SOGGA gives Nb₅Si₃ (I4/mcm) (biaxial ε∥ = -1.2%, (110) plane) a DOS within ~0.4 eV of EF of 0.427 states/eV per atom. DFT (r2SCAN) predicts that InAl3As4 (Fmmm) has a DOS within ~0.4 eV of EF of 0.382 states/eV per atom. DFT (r2SCAN) gives CaCePd₂As₂ (Pmma) (-2.4% strain applied along the [001] axis) a DOS within ~0.4 eV of EF of 0.538 states/eV per atom, a spin polarisation near the Fermi level of 42.27 % and a largest local spin magnetic moment μ_spin of 0.748 μ_B. hybrid DFT (HSE06) gives Sc₂Ni₉Ga (P4/mmm) (biaxial ε∥ = -2.4%, (001) plane) (remark: doubtful: the cells may be in different spin or electronic states, so their differences needn't come from the stated change) a DOS within ~0.4 eV of EF of 0.290 states/eV per atom, a spin polarisation near the Fermi level of -43.70 %, a largest local spin magnetic moment μ_spin of 0.598 μ_B, a total energy per atom referenced to zero strain of 7.930 meV/atom and an average in-plane normal stress (+ tensile, − compressive) of -4.079 GPa. vdW-DF2 gives Mn3Pd5 (P2/m) a DOS within ~0.4 eV of EF of 0.563 states/eV per atom and a largest local spin magnetic moment μ_spin of 3.643 μ_B. As measured, Mn3Pd5 (orthorhombic, Cmmm) has an ordered moment of 4.2 μB (powder, for Mn, one of two inequivalent Mn sites, neutron diffraction). DFT (LDA) predicts that Pb₂SbTe₂Se (Pm) has a DOS within ~0.4 eV of EF of 0.302 states/eV per atom. DFT (LDA) gives Ce₃Te₄ (I-43d) a DOS within ~0.4 eV of EF of 3.592 states/eV per atom, a spin polarisation near the Fermi level of 74.48 % and a largest local spin magnetic moment μ_spin of 1.042 μ_B. Measurements on Ce3Te4 (I-43d) find an ordered moment of 0.66 μB (for Ce, 1.5 K, neutron powder diffraction). rVV10+SOC gives NbVS₂Se₂ (P-3m1) (spin-unpolarized) a DOS within ~0.4 eV of EF of 0.639 states/eV per atom. r2SCAN+D3(BJ)-ATM predicts that NbMoC₂ (P-6) (remark: doubtful: the average over energy may be far from the value at the Fermi level itself, and can even change the other way) has a DOS within ~0.4 eV of EF of 0.544 states/eV per atom. optB88-vdW gives Zr₄Ta₂SiC₄ (C2/m) (2 GPa) a DOS within ~0.4 eV of EF of 0.334 states/eV per atom. r2SCAN+D3(BJ) gives TaFeTe₂ (P3m1) (parallel spin alignment) a DOS within ~0.4 eV of EF of 0.346 states/eV per atom, a spin polarisation near the Fermi level of -74.99 % and a largest local spin magnetic moment μ_spin of 1.390 μ_B. HISS gives FePtNi₁₄ (Amm2) (biaxial ε∥ = -2.25%, (100) plane) a DOS within ~0.4 eV of EF of 0.206 states/eV per atom, a spin polarisation near the Fermi level of 2.45 % and a largest local spin magnetic moment μ_spin of 3.353 μ_B.